compound, symmetry, case, method, remark, highest phonon wavenumber at q = 0 (without LO–TO splitting) [cm-1], observed
w-BN, "P63mc, No. 186", uniaxially strained by -1.6% along [11-20], PBE, without LO-TO splitting, 1120, "unstrained BN (hexagonal layered (h-BN), P63/mmc): highest zone-centre phonon 1365 cm⁻¹ (powder, Raman spectroscopy)"
HfSeTe, P2/m, +1.2% uniaxial strain along [100], PBE+D3(BJ), without LO-TO splitting, 204, -
Al2Zn2O5, "P63/mmc, No. 194", -, SevenNet-l3i5 (machine-learned potential), without LO-TO splitting, 709, -
BiLi3, "P63/mmc, No. 194", uniaxially strained by +1.6% along [11-20], vdW-DF-C09, without LO-TO splitting, 409, -
NiSi2, "Fm-3m, No. 225", uniaxially strained by -2% along [110], PET-MAD-S 1.6 (machine-learned potential), without LO-TO splitting, 353, -
ordered In0.5Al0.5P, "P-4m2, No. 115", -, PBE, without LO-TO splitting, 401, -
Cd8Ni3Ir3, "C2/m, No. 12", -, SevenNet-0 (machine-learned potential), without LO-TO splitting, 196, -
Ni2SrAs2, "I4/mmm, No. 139", (001)-plane biaxial strain: +3%, r2SCAN, without LO-TO splitting, 216, -
Cs2SeBr3I3, "R3m, No. 160", -, SevenNet-l3i5 (machine-learned potential), without LO-TO splitting, 186, -
SnHfSr2O6, "C2/m, No. 12", -, MACE-MPA-0 (machine-learned potential), without LO-TO splitting, 734, -
In2TlP3, "P3m1, No. 156", "uniaxial ε_[1-100] = +4.5%, ε⊥ = 0", PBEsol, without LO-TO splitting, 307, -
GaScCu2O4, "P-3m1, No. 164", -, MACE-MPA-0 (machine-learned potential), without LO-TO splitting, 680, -